Simulation summary

Task: estimate the PBE+U result for SrCaHf₂O₆ (Cmmm).
Answer: average volume per atom 14 Å³ per atom

Q: What does PET-OMAD-S+D3(BJ) (machine-learned potential) give for Y₂Sc₄GaN₇ (I4mm)?
A: The average volume per atom is 12 Å³ per atom.

Task: estimate the MACE-MPA-0 (machine-learned potential) result for Ag₅AsBr₂ (R3̄m).
Answer: average volume per atom 24 Å³ per atom

Task: estimate the DFT-PBE result for Ga₃InBi₄ (Cm).
Answer: average volume per atom 35 Å³ per atom

Task: estimate the PET-OMat-S (machine-learned potential) result for GeSn₅N₈ (F4̄3m) (uniaxially strained by +1.5% along [001]).
Answer: average volume per atom 13 Å³ per atom

Task: estimate the DFT-r2SCAN result for hexagonal K₃Sb (under 1 GPa).
Answer: average volume per atom 40 Å³ per atom
Measurements on K3Sb (P63/mmc) at ambient pressure find a volume of 42.02 Å³/atom (diffraction).

Task: estimate the DFT-r2SCAN result for Ruddlesden-Popper Sr₂TiO₄ (+1.5% equibiaxial strain in (100)).
Answer: average volume per atom 14 Å³ per atom
In the lab, unstrained Sr2TiO4 (I4/mmm) shows a volume of 13.58 Å³/atom (diffraction).

Task: estimate the RPBE+D3 result for LiZnB₂ (P6̄m2) (under 6 GPa).
Answer: average volume per atom 10 Å³ per atom

Task: estimate the SevenNet-l3i5+D3(BJ) (machine-learned potential) result for Cu2In2Se3S (C2).
Answer: average volume per atom 23 Å³ per atom

Q: What does DFT-PBEsol give for LiAuCl₂ (Amm2)?
A: The average volume per atom is 20 Å³ per atom.

Task: estimate the DFT-r2SCAN result for YLuP₄C₄ (P4/m).
Answer: average volume per atom 16 Å³ per atom

Q: What does PET-OMAD-S (machine-learned potential) give for TaNbP₂ (P6̄m2) (under 4 GPa)?
A: The average volume per atom is 15 Å³ per atom.

Q: What does DFT-PBEsol give for MnCoNi₆ (P4/mmm) (+0.8% equibiaxial strain in (001))?
A: The average volume per atom is 11 Å³ per atom.

Q: What does PET-OMAD-S (machine-learned potential) give for ScGaO₃ (R3c)?
A: The average volume per atom is 11 Å³ per atom.

Task: estimate the PBE+D4 result for epsilon-InSe (P6̄m2) (+3% equibiaxial strain in (0001)).
Answer: average volume per atom 30 Å³ per atom

Q: What does PBE+U give for LuEu₂Ni₇C₂ (P6₃/mmc)?
A: The average volume per atom is 14 Å³ per atom.

Q: What does PET-OMat-S (machine-learned potential) give for NbW₄ (Fmmm) (uniaxially strained by -1% along [010])?
A: The average volume per atom is 16 Å³ per atom.

Q: What does MACE-MPA-0 (machine-learned potential) give for InGa₂AlO₆ (R3) (uniaxially strained by -1.5% along [11̄00])?
A: The average volume per atom is 10 Å³ per atom.

Task: estimate the DFT-PBEsol result for W₃Mo₅N₈ (P3̄m1) (under 6 GPa).
Answer: average volume per atom 10 Å³ per atom

Task: estimate the GFN1-xTB (tight binding) result for NbMoS₂Se₂ (Cm).
Answer: average volume per atom 17 Å³ per atom

Task: estimate the GFN1-xTB (tight binding) result for NbSi₃C₂Ge₂ (P3m1).
Answer: average volume per atom 15 Å³ per atom

Task: estimate the GFN1-xTB (tight binding) result for γ-CuBr (F4̄3m) (uniaxially strained by +0.8% along [110]).
Answer: average volume per atom 25 Å³ per atom
Measurements on unstrained CuBr (F-43m) find a volume of 23.09 Å³/atom (diffraction).

Q: What does DFT-r2SCAN give for Si₂GeSn (R3m)?
A: The average volume per atom is 24 Å³ per atom.

Q: What does DFT-PBEsol give for Zn2Sn2S3Se (Pm)?
A: The average volume per atom is 21 Å³ per atom.

Q: What does PET-OMat-S (machine-learned potential) give for Mg₂CdZnO₄ (P3m1) (+2% equibiaxial strain in (112̄0))?
A: The average volume per atom is 14 Å³ per atom.

Task: estimate the rSCAN result for BaPbHf2O6 (Amm2).
Answer: average volume per atom 14 Å³ per atom

Q: What does PBE+D3 give for GeTe₂ (P4₂/nmc)?
A: The average volume per atom is 32 Å³ per atom.

Q: What does DFT-r2SCAN give for YAlN₂ (R3̄m)?
A: The average volume per atom is 11 Å³ per atom.

Q: What does PET-OMat-S (machine-learned potential) give for Ca2Cd2AlAs (P-6) (+0.5% biaxial strain in the (0001) plane)?
A: The average volume per atom is 24 Å³ per atom.

Task: estimate the DFT-PBE result for WRh (Pm3̄m).
Answer: average volume per atom 15 Å³ per atom

Task: estimate the rev-vdW-DF2 result for h-BN.
Answer: average volume per atom 9 Å³ per atom
In the lab, BN (P63/mmc) shows a volume of 9.04 Å³/atom (diffraction).

Q: What does r²SCAN+rVV10 give for Th2N2BrCl (P21/m) (-1.5% biaxial strain in the (001) plane)?
A: The average volume per atom is 20 Å³ per atom.